DFT-PBEsol gives TiTa3 (P4/mmm) a resistivity–mean free path product in the basal plane of 4.655 10⁻¹⁶ Ω m² and a product of resistivity and electron mean free path along the c direction of 4.094 10⁻¹⁶ Ω m². DFT (r2SCAN) gives AlB4N5 (I-4m2, no. 119) (-0.75% (001) biaxial strain) a calculated bandgap energy of 3.81 eV. DFT (r2SCAN) gives MgCu2Zn (P4/mmm) (remark: doubtful) an average vF of 12.15 10⁵ m/s. hybrid DFT (HSE06) predicts that ordered EuHf0.5Zr0.5P2 (P2/m, no. 10) (remark: not the ground state) has a minimum optical phonon frequency ω_min at the Γ point (imaginary modes negative) of 87.93 1/cm. LDA (VWN) predicts that ordered Mg0.5Zn0.5S0.75Te0.25 (R3m, no. 160) (+1.5% (0001) biaxial strain) has a calculated minimum vertical band gap of 0.212 eV. DFT (r2SCAN) predicts that tungsten diarsenide (P6_422, no. 181) has a formation energy from the elements of 0.46 eV atom⁻¹. DFT-PBEsol gives Ag5Y (F-43m, no. 216) a formation energy from the elements of -0.19 eV atom⁻¹. Measurements on NbS (P63/mmc) find a volume of 15.42 Å³/atom (diffraction). DFT (LDA) gives NiAs-type niobium monosulfide a mean atomic volume of 15.1 A^3/atom. HSE06+BSE gives palmierite-type Nb2Ba3O8 (R-3m, no. 166) (-1.6% (0001) biaxial strain) a binding energy of the lowest Q = 0 exciton of 1.238 eV, a first bright exciton energy EX of 5.125 eV and a RI at 589 nm (incl. excitons) of 2.006. WC predicts that Ba4HfGe3O12 (P4/mmm) has an electron band mass of 0.30 m_0. r2SCAN+D3(BJ) gives AuO2F6 (P-1, no. 2) a net spin moment of 0.11 Bohr magnetons per atom. DFT-PBEsol gives Zr5Sn3O16 (P1) a formation energy from the elements of -2.79 eV atom⁻¹.